Simulation summary

formula; space group; case; expt.; functional; remark; result
K₂CoGaF₇; Imma; -; -; PBE+U; -; "unit-cell parameter a 7.611 Å; b 10.65 Å; unit cell dimension c 8.098 Å"
Hf₂N; P4₂/mnm; -; -; PBEsol; -; mean atomic volume 15 Å³/atom
BeZnO2; P3m1; -0.75% biaxial strain in the (0001) plane; -; PBE; -; "frequency of the lowest Γ-point optical mode (negative values denote imaginary frequencies) 176.7 cm-1; average high-frequency dielectric constant 3.865; polarization-averaged long-wavelength refractive index 1.966; refractive index difference ne − no 0.063"
Ba2BiTaO6; P4/mmm; -; -; LDA; -; formation enthalpy -2.8 eV atom⁻¹
HfSnO₄; P-3m1; (0001) plane strained biaxially by -1%; -; GW (G0W0 from PBE); -; calculated bandgap energy 4.0 eV
MoReS4; -; sheet, -1.6% biaxial strain in its plane; -; PET-OMAD-S (machine-learned potential); without LO-TO splitting; highest Γ-point phonon frequency 405 cm-1
Pb₂LaTaO₆; R-3; -; -; PW91; -; formation enthalpy -2.5 eV atom⁻¹
KThCuS₃; Cmcm; -; optical gap 2.95 eV (at an unstated temperature, by optical spectroscopy); PBEsol; -; calculated direct gap Eg,dir 1.942 eV
L12 Pt3In; Pm-3m; -; -; PBEsol; -; formation enthalpy -0.4 eV atom⁻¹
ordered W₀.₇₅Mo₀.₂₅O₃; I4mm; +2% [110] uniaxial strain; -; HSE06@PBE; -; calculated bandgap energy 2.0 eV
LaBi3; Pm-3m; -; -; RPBE; doubtful; Fermi velocity averaged over the Fermi surface 7.733 10⁵ m/s
BaNi2As2; C2/m; +1.6% biaxial strain in the (001) plane, other dimensions held; -; r2SCAN; -; density of states N(E) averaged over approximately EF ± 0.2 eV 0.652 states/eV per atom